Q: What does HSE06 hybrid DFT give for MnGdO₄ (space group I4₁/amd, #141)?
A: The calculated minimum direct band gap is 3.31 eV.

Task: estimate the HSE06 hybrid DFT result for GaY₃O₆ (space group Cmc2₁, #36).
Answer: calculated minimum direct band gap 5.60 eV, theoretical density 5.44 g/cm³ and energy above the convex hull of competing phases 6 meV atom⁻¹
Experimentally, it has a band gap of 5.49 eV (powder, UV-visible absorption).

Q: What does HSE06 hybrid DFT give for BiCd₂O₆As (space group Cmc2₁, #36)?
A: The calculated minimum direct band gap is 3.35 eV.

Q: What does HSE06 hybrid DFT give for silver oxalate (space group P2₁/c, #14)?
A: The calculated minimum direct band gap is 4.06 eV and the calculated Eg^SOC is 4.00 eV.

Q: What does HSE06 hybrid DFT give for Cd₂OTe (space group I4̄2d, #122)?
A: The calculated minimum direct band gap is 0.61 eV and the calculated Eg^SOC is 0.39 eV.

Task: estimate the r2SCAN+U result for CoYbB₅O₁₀ (space group P2₁/c, #14).
Answer: calculated minimum direct band gap 0.47 eV

Q: What does HSE06 hybrid DFT give for Ga2SnTe (space group I-42d)?
A: The calculated minimum direct band gap is 0.60 eV.

Task: estimate the HSE06 hybrid DFT result for Ga₅Sc₃O₁₂ (space group Cm, #8).
Answer: calculated minimum direct band gap 4.87 eV and calculated Eg^SOC 4.86 eV